Computed values

crystal	space group	case	functional	remark	average volume per atom [Å3/atom]	lab value
Mo2Re2S5TeSe2	Pm	+1% uniaxial strain along [100]	r²SCAN+D3(BJ)	-	19.4	-
V6TeSe	P3	at 6 GPa	r2SCAN	-	13.4	-
AuGaOS	P21/c	-	r2SCAN	-	18.8	-
TiSeS4	P2/m	-1.2% biaxial strain in the (100) plane	rev-vdW-DF2	-	19.8	-
MnCoPt6Ni	Fmm2	-	PBEsol	-	13.8	-
HfCr2N	Cmmm	-	SevenNet-l3i5 (machine-learned potential)	-	12.5	-
Ir3Pt2Al5	P4/mmm	+2% biaxial strain in the (001) plane	PBEsol	-	13.8	-
Pb2Hg3ZnS6	P3m1	-	r2SCAN	-	27.8	-
ZrAuIn	P-43m	-	r2SCAN	-	23.6	-
Ba2PtCu	P21/m	-	HSE06	-	31.7	-
LaCrCl2F4	I4/mmm	+2% biaxial strain in the (001) plane	MACE-MPA-0 (machine-learned potential)	-	24.8	-
FePtNi3	Imm2	-	EAM (force field)	-	11.5	-
ZnZr4In5	P4/mmm	-	HSE06	-	21.6	-
Nb5WCo4	P4/mmm	+0.75% uniaxial strain along [001]	PET-OMat-S (machine-learned potential)	doubtful: it relaxed to a cell whose proportions differ from the given one's by over 8%	15.3	-
HfRh4Zn2Si	P4/mmm	-	HSE06	-	13.9	-
AgSbSe	Pnma	-1.6% uniaxial strain along [001]	PET-OMat-S (machine-learned potential)	-	30.1	-
S	P21/c	at 6 GPa	rev-vdW-DF2	-	19.6	S (Fddd) at ambient pressure: volume 25.78 Å³/atom (diffraction)
KHf2PbS6	C2/c	-	MACE-MPA-0 (machine-learned potential)	-	27.2	-
Co3Pt5	Cmmm	spins alternating (100) planes	r2SCAN	-	14.0	-
C6H22Br4N2Sn	P-1	at 1 GPa	HSE06+D3(BJ)	-	10.6	-
YPdSi	P63/mmc	-	PET-OMat-S (machine-learned potential)	-	19.8	-
PdPt2NiGe2	P3m1	-	r2SCAN	-	15.1	-
Fe2Rh4InGa	P4/mmm	-	LDA	-	13.5	-
4H-ZnS	-	-3% uniaxial strain along [1-100]	HSE06	-	19.6	unstrained ZnS (4-layer polytype, P63mc): volume 19.81 Å³/atom (diffraction)